DFT results

| Crystal | Space group | System | experiment | Theory | Remark | Result |
|---|---|---|---|---|---|---|
| C2 Cu1 Na1 | P4/mmm | (110) in-plane biaxial strain of -2% | - | vdW-DF-cx | - | calculated band gap 0.91 eV |
| Al1 Pb1 Re1 | I4mm | - | - | PET-OMat-S (machine-learned potential) | - | VRH shear modulus G 80.58 GPa; Hill Young's modulus E_H 196.0 GPa; C11 243.4 GPa; C12 92.86 GPa; C13 62.24 GPa; C33 152.0 GPa |
| Co1 Pd7 | Fm-3m | - | - | r²SCAN | - | lowest zone-center optical phonon frequency (negative if imaginary) 79.13 cm-1 |
| Rb4I3BrF4 | Amm2 | - | - | rSCAN | doubtful: it includes the strain energy of another functional's geometry | formation energy referenced to the I4/mmm phases of RbBrF and RbIF -4.949 meV per atom |
| Cd1 Cr1 F6 Ga1 | P312 | - | - | PBEsol | - | conduction-band effective mass 1.55 mₑ |
| A15 trivanadium silicide | - | -0.8% uniaxial deformation along [111] | unstrained V3Si (Pm-3n): band gap = 0 eV (a metal, no gap) | HSE06 | - | calculated band gap 0.00 eV |
| Cs2 F4 Rb1 Tl1 | P2/m | - | - | PET-MAD-S 1.6+D3(BJ) (machine-learned potential) | without LO-TO splitting | highest-frequency Γ mode without LO–TO splitting 237 cm-1 |
| Ru2 V1 Zn1 | P4/mmm | under an applied pressure of 16 GPa | - | r²SCAN | - | DOS within ~0.2 eV of E_F 0.590 states/eV per atom; Fermi-surface average of v_F 3.928 10⁵ m/s |
| Au1 Ga1 Ni2 | P4/mmm | - | - | PBEsol | - | bulk modulus 191 GPa |
| iron tetranitride | P-1 | - | - | mBEEF | - | atomic volume 7.6 Å^3/atom |
| Ti2MoSn | Ama2 | - | - | PBEsol | - | θ_D^el 292.9 K |
| As1 Ge1 Na1 | P6_3mc | - | - | PBEsol | - | atomic volume 23.3 Å^3/atom |
| Fe1 Ni1 Pt1 | I4mm | (110) in-plane biaxial strain of +1.6% | - | PBEsol | - | lowest zone-center optical phonon frequency (negative if imaginary) 118.6 cm-1 |
| Al1 Fe2 Si1 | P4/mmm | - | - | HSE06 | - | θ_D^el 742.9 K |
| ordered Ba0.5Ca0.5BiO2I | Amm2 | - | - | HSE06 | - | calculated band gap 3.83 eV |
| lead polonide | F-43m | - | - | HSE06 | without LO-TO splitting | highest-frequency Γ mode without LO–TO splitting 89 cm-1 |